PBEsol predicts that ZrSi3O8 (Fmm2) (-1.5% biaxial strain in the (100) plane) has a calculated smallest direct gap of 5.097 eV. HSE06 predicts that tetragonal AlPS4 (aluminum thiophosphate) (P-42c) ((001) plane strained biaxially by +1.6%) has a calculated smallest direct gap of 3.909 eV. PBE predicts that trigonal S3SeSn2 (P3m1) (at p = 0.5 GPa) has a calculated smallest direct gap of 1.023 eV. r2SCAN+D3(BJ) predicts that Li2PdO2 (Immm) (+1% biaxial strain in the (100) plane) has a calculated smallest direct gap of 2.059 eV. HSE06@PBE predicts that monoclinic GeO8Si3 (C2) ((001) plane strained biaxially by +1%) has a calculated smallest direct gap of 6.526 eV. HSE06 predicts that tetragonal Pb2ZrTiO6 (PZT 50/50) (P4mm) has a calculated smallest direct gap of 3.937 eV. PBE predicts that monoclinic AlInSe2 (Cm) (+1% uniaxial deformation along [100]) has a calculated smallest direct gap of 1.118 eV. GW (G0W0 from PBE) predicts that cubic SrTiO3 (Pm-3m) has a calculated smallest direct gap of 3.576 eV. Measurements on SrTiO3 (Pm-3m) find a smallest direct gap of 3.75 eV (cubic perovskite). SCAN gives Bi3SbTe6 (Pm) (-1.2% uniaxial strain along [100]) a calculated smallest direct gap of 0.390 eV. PBE0@PBE gives wurtzite zinc(II) selenide ((0001) plane strained biaxially by -3%) a calculated smallest direct gap of 2.939 eV. Experiment gives unstrained ZnSe (wurtzite, P63mc) a band gap of 2.8 eV. GW (G0W0 from PBE) predicts that rock-salt LiCl (Fm-3m) (+1.6% uniaxial strain along [001], other dimensions held) has a calculated smallest direct gap of 8.951 eV. In the lab, unstrained LiCl (rock-salt, Fm-3m) shows a band gap of 9.5 eV (approximate). LDA predicts that rhombohedral O4Sn3Zn (R3m) (at p = 0.5 GPa) has a calculated smallest direct gap of 1.472 eV. HSE06 gives ZnGeSi2O7 (C2) a calculated smallest direct gap of 5.655 eV. HSE06@PBE predicts that Rb2TeO3 (C2/m) (+1% biaxial strain in the (010) plane) has a calculated smallest direct gap of 5.001 eV. r2SCAN gives trigonal S (sulphur) (P3_221) a calculated smallest direct gap of 2.709 eV. PBEsol gives orthorhombic Al7As2N2P3 (Imm2) (+1% uniaxial deformation along [001]) a calculated smallest direct gap of 0.231 eV. HSE06 predicts that HfTiO4 (Pmmn) has a calculated smallest direct gap of 3.776 eV. PBE predicts that rhombohedral AlGaO3 (R3) ((0001) plane strained biaxially by +2%) has a calculated smallest direct gap of 3.696 eV. Measurements on AlGaO3 (alloy, R-3c) find a band gap of 6.45 eV (film, XPS energy-loss onset). LDA predicts that SiO2 (P6222) has a calculated smallest direct gap of 5.507 eV. As measured, SiO2 (P42/mnm) has an optical gap of 8.75 eV (single crystal, 290 K, optical absorption threshold). LDA gives a sheet of GeSb2Se2Te2 (-2% uniaxial strain in its plane, at right angles to a shortest lattice vector) a calculated smallest direct gap of 0.632 eV. HSE06@PBE gives trigonal Ca2CdMgO4 (P3m1) a calculated smallest direct gap of 2.725 eV. HSE06@PBE predicts that MgCd2ZnO4 (Pm) (+0.8% biaxial strain in the (100) plane) has a calculated smallest direct gap of 2.022 eV. HSE06@PBE predicts that Sr3GeSe (P3m1) has a calculated smallest direct gap of 1.169 eV. HSE06@PBE gives trigonal BaF6Mg2 (P-3m1) a calculated smallest direct gap of 8.107 eV.